DFT results

compound  symmetry  case  theory  remark  highest zone-center phonon frequency [cm-1]  lab value
Mg₂GaVP₄  I4̄  under biaxial strain of -1% in the (100) plane  r2SCAN meta-GGA  without LO-TO splitting  420  -
GeBi₂S₂Te₂  -  atomically thin sheet, uniaxial ΔL/L0 = +1.6% along the in-plane direction orthogonal to a shortest lattice vector  PET-OMat-S (machine-learned potential)  without LO-TO splitting  219  -
ZrSnS4  -  sheet, +1% uniaxial strain in its plane, at right angles to a shortest lattice vector  MACE-MPA-0 (machine-learned potential)  without LO-TO splitting  297  -
Sc₂In₂BN₅  R3m  -  MACE-MPA-0 (machine-learned potential)  without LO-TO splitting  616  -
RbOH (rubidium hydroxide)  Cmcm  under biaxial strain of -1% in the (001) plane  revPBE  doubtful: it relaxed to a cell whose proportions differ from the given one's by over 8%; without LO-TO splitting  3605  -
wurtzite AlN  P63mc  -1.5% uniaxial strain along [11-20]  GGA-PBE  without LO-TO splitting  712  AlN (F-43m): highest zone-centre phonon = 646 cm⁻¹ (film, infrared spectroscopic ellipsometry)
AgCuCl₂  R3m  at 1.5 GPa  PET-OMAD-S (machine-learned potential)  without LO-TO splitting  289  -
Ru₂CoPdSi₈  P2/m  -  PET-OMat-S (machine-learned potential)  without LO-TO splitting  374  -